Calculated properties

[LDA] PtSnMoSe6 (R3), sheet, 2 layers (remark: doubtful: the cells may differ in a second way, such as a distortion that only some of them made, so their differences needn't come from the stated change): EA = 5.35 eV
[PBE] α-quartz SiO2 (P3221), (0001) surface, 5.5 Å film: calculated energy gap = 3.48 eV [measured: bulk SiO2 (P3121): band gap = 8.6 eV (XPS valence edge plus core-level electron energy loss onset)]
[PBEsol] BrClCs₂ (P4/mmm), S-on-Br substitution (SBr), under +1.2% of biaxial strain in the (001) plane, 12.5% S: calculated largest eigenvalue gap in the neighborhood of the Fermi level = 3.714 eV, calculated ε(lowest unoccupied) − ε(highest occupied) = 0.000 eV
[PBEsol] Pb₃Se₂Te (P-3m1), under -1.5% of biaxial strain in the (0001) plane ({111} on the underlying cubic axes): lattice constant a = 4.324 Å, cell length c = 10.96 Å
[PBE] GeO₄Si (P2₁), neutral Si vacancy (VSi), 24-atom cell, from the pure elements (remark: doubtful: it includes the strain energy of another functional's geometry): formation energy = 14.88 eV
[PBEsol] (1 0 0)-oriented In₂N₅Sc₃ surface (C2/m), 13.8 Å film: work function = 5.13 eV
[PBE] Si₂TaTi (Immm), neutral Ta vacancy (VTa), under +1% of biaxial strain in the (010) plane (on the ordered crystal's own axes), 32-atom cell: avg. 1NN radial relaxation around the defect (+ outward, − inward) = -0.013 Å, maximum host-atom displacement = 0.117 Å
[r2SCAN] (1 0 0)-oriented BrHSr surface (P4/nmm), 10.5 Å film: specific surface energy = 0.51 J/m2
[PBEsol] Na₂NbO₆Ta (P4/mmm): compression modulus = 201 GPa
[PBEsol] HfN₄Ti₂Zr (I4/mmm): density of states N(E) averaged over approximately EF ± 0.2 eV = 0.396 states/eV per atom
[r2SCAN] Si₄TiV (F222): lattice constant a = 4.664 Å, b = 8.085 Å, cell length c = 8.413 Å, ρ_calc = 4.421 g/cc, mean nearest-neighbour distance = 2.486 Å, average distance from V to its 10 nearest neighbors = 2.621 Å
[PBEsol] CMgN₂ (C2/m): lattice constant a = 5.638 Å, b = 3.255 Å, cell length c = 5.079 Å, ρ_calc = 2.468 g/cc, mean nearest-neighbour distance = 1.471 Å, average distance from Mg to its 6 nearest neighbors = 2.192 Å